DFT results

InGaAsSb in R3m, #160; DFT-PBEsol; unit cell dimension a 4.314 Å; cell length c 21.12 Å; theoretical density 5.581 g/cm^3; average nearest-neighbor distance ⟨dNN⟩ 2.547 Å
In2NAs in R3m, #160, +0.5% biaxial strain in the (11-20) plane; SevenNet-l3i5 (machine-learned potential); strain energy 0.340 meV atom⁻¹; average of the two in-plane principal stresses (tension taken as positive) 0.505 GPa
SnSi4C5 in R3m, #160; PET-OMAD-S (machine-learned potential) (remark: without LO-TO splitting); top zone-centre optical mode 898 cm^-1
NiAg in P-6m2, #187; DFT-r2SCAN (remark: doubtful); D(E) averaged from about 0.2 eV below to about 0.2 eV above EF 0.958 states/eV per atom; spin polarization near the Fermi level -66.51 %; highest spin moment of any atom 0.568 Bohr magnetons
tetragonal hafnia; DFT (LDA); total energy with respect to the P21/c structure 33.92 meV atom⁻¹
Nb6CoCu in Pm-3, #200, +0.8% uniaxial strain along [001]; DFT-PBEsol; cell volume per atom 16.0 Å³ per atom
Ni3N4 in Fd-3m, #227; DFT-PBEsol; formation energy 0.50 eV per atom
Mg2CdO3 in Immm, -3% biaxial strain in the (001) plane; DFT-PBEsol; cell volume per atom 10.3 Å³ per atom
TlInClBr in P4mm, #99; DFT (LDA); cell volume per atom 26.9 Å³ per atom
wurtzite lithium bromide; B3PW91; calculated band gap Eg 6.60 eV; vs expt.: LiBr (Fm-3m): band gap = 7.9 eV
InGa2ScN4 in P3m1, +0.5% uniaxial strain along [0001]; DFT-PBEsol (remark: doubtful); static k value 12.3
Ba2SnZrO6 in P4/mmm, #123; DFT-PBE; average electron effective mass 0.32 m_0
CdAl2Se2Te2 in C2, #5, -3% biaxial strain in the (001) plane; DFT-PBEsol; mh* (harmonic average over directions) 0.287 m_0; strain energy 11.98 meV atom⁻¹; average of the two in-plane principal stresses (tension taken as positive) -2.233 GPa
PbZnSSe in R3m, #160; rev-vdW-DF2; calculated band gap Eg 0.60 eV
scandium aluminate in R3c, #161, +3.6% uniaxial strain along [11-20], other dimensions held; rigid-ion Morse (force field); strain energy 15.46 meV atom⁻¹; uniaxial stress (tension positive) 13.22 GPa
NbWCN in P3m1, #156, +1.5% biaxial strain in the (0001) plane; DFT-PBE; cell volume per atom 11.1 Å³ per atom
Ru2NiAg in R-3m, #166; DFT-PBEsol; theoretical density 11.37 g/cm^3; average nearest-neighbor distance ⟨dNN⟩ 2.556 Å; unit cell dimension a 2.656 Å; cell length c 26.44 Å; avg. NN distance at the Ag site (12 neighbors) 2.753 Å
rock-salt potassium bromide in Fm-3m, #225; GW (G₀W₀@PBE); calculated lowest direct bandgap 7.177 eV; vs expt.: band gap = 7.4 eV
HFeO2 in Cmcm, #63; DFT-PBEsol (remark: not the ground state; doubtful); D(E) averaged from about 0.2 eV below to about 0.2 eV above EF 0.644 states/eV per atom
ScAlIn2O6 in R3, #146, -3% uniaxial strain along [0001]; DFT-PBEsol; unit cell dimension a 5.312 Å; cell length c 13.57 Å; theoretical density 5.973 g/cm^3; average nearest-neighbor distance ⟨dNN⟩ 1.977 Å; distance from scandium to the closest atom in its first coordination shell 2.040 Å; maximum distance from Sc to its first-shell neighbors 2.174 Å
Zn2Cr2Nb2O9 in P1, #1; PBE+U; cell volume per atom 11.9 Å³ per atom
Cd4ZnTe5 in Imm2, #44; optB88-vdW; mh* (harmonic average over directions) 0.132 m_0
TaTi3Si3Ge in Pmm2, #25; AM05 (remark: doubtful: it includes the strain energy of another functional's geometry); formation energy -0.54 eV per atom
paraelectric lithium niobate in R-3c, #167, +1% uniaxial strain along [1-100]; DFT-PBEsol; unit cell dimension a 5.220 Å; cell length c 13.60 Å; theoretical density 4.618 g/cm^3; average nearest-neighbor distance ⟨dNN⟩ 1.978 Å; distance from niobium to the closest atom in its first coordination shell 1.977 Å; maximum distance from Nb to its first-shell neighbors 1.983 Å; vs expt.: unstrained LiNbO3 (R-3c): a = 5.138, c = 13.499 Å (diffraction); unstrained LiNbO3 (R3c): density = 4.635 g/cm³ (single crystal, near-stoichiometric composition)
Mg2ZnO3 in P-3m1, #164, -2.4% biaxial strain in the (0001) plane; PET-OMat-S (machine-learned potential); cell volume per atom 9.5 Å³ per atom
AgCu2In in Pm, #6; SevenNet-l3i5 (machine-learned potential) (remark: without LO-TO splitting); top zone-centre optical mode 186 cm^-1
Pt2Pd2GeSn in Pmmm, #47; DFT (LDA); D(E) averaged from about 0.2 eV below to about 0.2 eV above EF 0.273 states/eV per atom
alpha-titanium; DFT (LDA); cell volume per atom 16.2 Å³ per atom; vs expt.: volume = 17.66 Å³/atom (diffraction)
hcp nickel, -1.5% biaxial strain in the (0001) plane; PET-OMat-S (machine-learned potential); strain energy 6.366 meV atom⁻¹; average of the two in-plane principal stresses (tension taken as positive) -6.428 GPa
Ta3NbC4 in C2/m, #12, -0.8% uniaxial strain along [010]; PET-OMat-S (machine-learned potential); cell volume per atom 11.2 Å³ per atom
MgPd in Pm-3m, on the lattice of MgAg; DFT-r2SCAN; D(E) averaged from about 0.2 eV below to about 0.2 eV above EF 0.418 states/eV per atom
In2SbAs in P-4m2, #115, at 2 GPa; DFT-PBE; ΔV/V -4.215 %